Simulation summary

sphalerite-type cadmium selenide, (110) slab, thickness t = 6.5 Å by DFT-LDA => electron affinity χ 4.30 eV; vs measured: CdSe (wurtzite, P63mc): electron affinity 4.95 eV (300 K)
InGaO3 (space group R3c), (11-20) slab, thickness t = 5.3 Å by DFT (PBE) => electron affinity χ 5.42 eV
orthorhombic tridymite (silicon dioxide) (space group C2221), (110) slab, thickness t = 4.4 Å by HSE06@PBE => electron affinity χ 2.43 eV; vs measured: SiO2 (amorphous): electron affinity 0.9 eV (298 K)
InGaAlP3 (space group Cm), (010) slab, thickness t = 3.9 Å by DFT-LDA => electron affinity χ 3.92 eV
argutite (germania), (101) slab, thickness t = 7.2 Å by DFT-LDA => electron affinity χ 6.58 eV
Si (space group Ia-3), (110) surface, 7.0 Å film, hydrogen-capped by r2SCAN meta-GGA => electron affinity χ 3.49 eV
MgCaO2 (space group R-3m), (10-10) slab, thickness t = 5.5 Å by PBE+D3(BJ) => electron affinity χ 2.30 eV
BaAg2TiSe4 (space group I222), (010) slab, thickness t = 11.2 Å by DFT (PBE) => electron affinity χ 4.81 eV
Al2SeS, P_Se center in a sheet, 1 in every 9 substituted by HSE06 hybrid DFT => electron affinity χ 4.95 eV
ScGe2SbS5 (space group P3m1), 2D sheet, 1L by HSE06 hybrid DFT (remark: doubtful) => electron affinity χ 5.63 eV
SnPbPt2S3Se5, 2D sheet by HSE03 (remark: doubtful) => electron affinity χ 5.32 eV
GaAl2Sb3 (space group P3m1), (11-20) slab, thickness t = 4.4 Å by DFT (PBE) => electron affinity χ 3.73 eV
rutile stannic oxide, (100) slab, thickness t = 12.1 Å by HSE06@PBE => electron affinity χ 6.30 eV; vs measured: SnO2 (P42/mnm): electron affinity 4.8 eV
InGaAlBSb4 (space group Cm), (010) slab, thickness t = 10.7 Å by DFT (PBE) => electron affinity χ 4.09 eV
BaClBr (space group P4/nmm), (100) slab, thickness t = 4.9 Å by rev-vdW-DF2 => electron affinity χ 2.55 eV
beta-gallium(II) sulfide, 2D sheet, layer count 2 by DFT-LDA => electron affinity χ 4.03 eV
zinc-blende SiGe (space group F-43m), (110) slab, 7.9 Å thick hydrogen-passivated film by DFT (PBE) => electron affinity χ 3.35 eV
MgFeClI2Br, 2D sheet by HSE06 hybrid DFT (remark: doubtful) => electron affinity χ 3.98 eV
LaOBiTe2 (space group P4/nmm), (110) slab, thickness t = 8.5 Å by DFT (PBEsol) => electron affinity χ 4.10 eV
CdZn2Se3 (space group P63mc), (10-10) surface, 3.5 Å film by DFT (PBE) => electron affinity χ 3.28 eV
Bi3SbTe6, V_Te^{×} center (site 4 of 6) in a sheet, 20 atoms per supercell by optB88-vdW => electron affinity χ 4.56 eV
InS (space group P63/mmc), sheet, 3 layers by DFT-LDA => electron affinity χ 5.07 eV
HfSi2C3 (space group Cmc21), (110) slab, thickness t = 9.9 Å by DFT (PBEsol) => electron affinity χ 3.06 eV
α-tin monoselenide (space group Pnma), 2D sheet, 1L by rev-vdW-DF2 => electron affinity χ 3.54 eV; vs measured: SnSe (orthorhombic (GeS-type, Pnma)): electron affinity 4.03 eV ((100) face, photoemission plus optical absorption)
GeCrTe3 (space group R-3), 2D sheet, layer count 2 by DFT-LDA => electron affinity χ 4.85 eV
MgHf2O5 (space group Cmcm), (001) slab, thickness t = 10.4 Å by r2SCAN meta-GGA => electron affinity χ 1.47 eV
Mg2AsI (space group R3m), (11-20) slab, thickness t = 8.9 Å by DFT (PBE) => electron affinity χ 3.75 eV
CdMgSSe (space group R3m), (11-20) slab, thickness t = 8.3 Å by HSE06@PBE => electron affinity χ 3.65 eV
β-Ga2O3 (space group C2/m), (100) surface, 6.0 Å film by r2SCAN meta-GGA => electron affinity χ 4.50 eV; vs measured: electron affinity 4 eV (single crystal, (100) face, photoemission spectroscopy)
chalcopyrite CuInS2 (space group I-42d), (110) surface, 7.9 Å film by PBE+D3 => electron affinity χ 4.41 eV; vs measured: CuInS2 (chalcopyrite, I-42d): electron affinity 4.04 eV
calcium fluoride (space group Fm-3m), (111) slab, thickness t = 12.5 Å by HSE06 hybrid DFT => electron affinity χ 1.08 eV
Pb3Cd2Se5 (space group C2/m), (010) slab, thickness t = 12.0 Å by r2SCAN meta-GGA => electron affinity χ 3.54 eV